DFT results

Formula & Symmetry & System & Functional & Result & experimental value \\
\hline
MoSi$_{4}$V & F222, #22 & - & MACE-MPA-0 (machine-learned potential) & formation energy -0.47 eV/atom & - \\
O$_{8}$TiZr$_{3}$ & C222, #21 & - & DFT (PBE) & density 4.488 g/cm³; mean distance to the nearest neighbour 2.026 Å; lattice constant a 5.612 Å; lattice constant b 10.55 Å; lattice constant c 5.621 Å; mean distance from the Zr site to its 6 nearest neighbours 2.103 Å & - \\
Al$_{2}$TaTi & P3m1, #156 & biaxially strained by -2.4% in the (0001) plane & SevenNet-l3i5 (machine-learned potential) & volume 16.7 Å³/atom & - \\
HfO$_{3}$Sr & P4/mbm, #127 & - & DFT (PBEsol) & volume 13.5 Å³/atom & - \\
ZnHgS2 & P-4m2 & +1.5% uniaxial strain along [100] & DFT (PBEsol) & lattice constant c 5.630 Å; density 6.173 g/cm³; mean distance to the nearest neighbour 2.389 Å; shortest distance from S to its first shell of neighbours 2.338 Å; longest distance from S to its first shell of neighbours 2.535 Å; mean transverse strain -0.495 % & - \\
CuIn & Pm$\bar{3}$m, #221 & using the AgIn cell parameters & DFT (PBE) & mean distance to the nearest neighbour 3.046 Å; mean distance from the Cu site to its 8 nearest neighbours 3.046 Å & - \\
Ge$_{4}$SSe$_{2}$Te & Pm, #6 & biaxially strained by -1% in the (001) plane & DFT-LDA & mean electron effective mass 0.23 m_e & - \\
tetragonal zircon BiO$_{4}$V & I4$_{1}$/amd, #141 & biaxially strained by +2.4% in the (001) plane & DFT (PBE) & volume 15.3 Å³/atom & unstrained BiO4V (I41/amd): volume = 14.63 Å³/atom (diffraction) \\
rock-salt ClLi & - & biaxially strained by +1% in the (110) plane & DFT (r2SCAN) & volume 16.9 Å³/atom & unstrained ClLi (Fm-3m): volume = 17.00 Å³/atom (diffraction) \\
GeSi$_{2}$Sn & P3m1, #156 & external pressure of 1 GPa & MACE-MPA-0 (machine-learned potential) & lowest optical phonon at the zone centre (negative if imaginary) 76.36 cm⁻¹ & - \\
AlB$_{3}$Ga$_{2}$N$_{6}$ & Amm2, #38 & - & PBE+D3(BJ) & volume 11.6 Å³/atom & - \\
BaCd$_{2}$P$_{2}$ & P$\bar{3}$m1, #164 & biaxially strained by +1.6% in the (0001) plane & GLLB-SC & hole mass (harmonic mean over directions) 0.209 m_e & - \\